fcc Cu was studied in SevenNet-l3i5 (machine-learned potential), where its average volume per atom equals 11.8 Å^3/atom. When it is measured, the volume is 11.81 Å³/atom (diffraction).

Within PET-MAD-S 1.6 (machine-learned potential), A15 AuZr3 is found to have an E_f of -0.37 eV/atom.

Within PBE+D3, CaAs2O6 (P-31m, #162) is found to have an E_f of -1.66 eV/atom.

InAlGa2O6 (R3, #146) was studied in PBEsol, where its calculated density equals 6.239 g/cm³, its mean nearest-neighbour (NN) spacing equals 1.930 angstrom, its length of lattice vector a equals 5.063 angstrom, its c-axis length equals 13.57 angstrom, its average bond length from Al to its 6 closest atoms equals 1.929 angstrom and its average bond length from In to its 6 closest atoms equals 2.180 angstrom.

The (010) surface of HfTiO4 (P21/m) (5.5 Å film) was studied in PBE, where its mean nearest-neighbour (NN) spacing equals 1.869 angstrom, its film thickness measured between the outermost atomic centers equals 4.819 angstrom and its minimum distance between any two atoms equals 1.792 angstrom.

The (001) surface of NaH (Fm-3m) (7.2 Å film) was studied in r2SCAN, where its CBM depth below vacuum equals 0.63 eV.

TaZr (Cmmm, #65) was studied in PBE, where its total density of states (TDOS) at EF equals 1.696 states/eV per atom and its average vF equals 4.179 10⁵ m/s.

The (100) surface of Sc3AlN4 (I4/mmm) (4.4 Å film) was studied in r2SCAN (remark: doubtful: it includes the strain energy of another functional's geometry), where its surface energy γ equals 1.15 J/m^2.

Within LDA, SnZrN2Cl2 (Pmm2, #25) is found to have an average volume per atom of 18.5 Å^3/atom.

Within PBE, the (11-20) surface plane of B3P2Sb (P3m1, #156) (10.2 Å thick layer) is found to have a workfunction of 4.74 eV.

Within PBEsol, the (010) surface of CrMnAs2 (Pmc21) (18.2 Å film) (remark: doubtful) is found to have a max. atomic spin moment ms of 2.549 Bohr magnetons.

SnTaS2Se2 (Pm, #6) was studied in LDA, where its DOS within ~0.2 eV of EF equals 0.418 states/eV per atom.

Within r2SCAN, the (0 1 0) surface plane of MgGeP2 (Pna21, #33) (12.2 Å thick layer) is found to have a CBM depth below vacuum of 4.02 eV.

Within r2SCAN, ThCr2Si2-type Pd2LaAs2 is found to have a DOS within ~0.2 eV of EF of 0.309 states/eV per atom.

A neutral Al vacancy (site 4 of 4) in InAl2N3 (P3m1) (48-atom cell) was studied in AM05 (remark: doubtful: the moment doesn't fit the electron count, so bands are partly filled on this k-mesh), where its computed maximum gap around the Fermi energy equals 0.397 eV and its computed energy of the lowest unoccupied state relative to the highest occupied state equals 0.000 eV.

Within optB88-vdW, Pt2Ga3 (P-3m1) is found to have a DOS within ~0.2 eV of EF of 0.223 states/eV per atom.

The (0001) surface of beta-Ge3N4 (P63/m) (4.6 Å film) was studied in PBEsol, where its surface energy γ equals 2.23 J/m^2.

A neutral S vacancy in a sheet of NbS2 (36-atom cell) was studied in r2SCAN, where its workfunction equals 5.94 eV.

Within r2SCAN0, a neutral N vacancy (next to 1 Al and 4 Sc) in ScAl2N3 (P-3m1) (36-atom cell) is found to have a computed energy of the lowest unoccupied state relative to the highest occupied state of 0.000 eV.

Within PBEsol, the point defect Pb(Bi) in R-phase FeBiO3 (sublattice concentration 1/6) is found to have a net spin magnetisation per cell of 1.004 Bohr magnetons and a max. atomic spin moment ms of 3.596 Bohr magnetons.

The point defect P(C) (site 2 of 6) in TiSiC2 (P3m1, #156) (sublattice concentration 1/24) was studied in PBE (remark: doubtful: it includes the strain energy of another functional's geometry), where its substitutional energy equals 1.21 eV.

A sheet of BiSb5Te9 (Cm) (1 layer) was studied in PBE+D3(BJ), where its mean nearest-neighbour (NN) spacing equals 3.024 angstrom, its vertical height h between the lowest and highest atoms equals 7.494 angstrom, its length of lattice vector a equals 4.253 angstrom and its b equals 22.14 angstrom.

Within optB88-vdW, a (110) surface slab of PdNi (t_film ≈ 8 Å, surface ∥ parent {100}_cubic, outermost Ni → Au) is found to have a net magnetic moment μ of 0.28 μ_B/atom.

The (0 0 1) surface plane of SnSi2O6 (C2/c, #15) (10.2 Å thick layer) was studied in HSE06@PBE, where its ionisation energy equals 8.66 eV.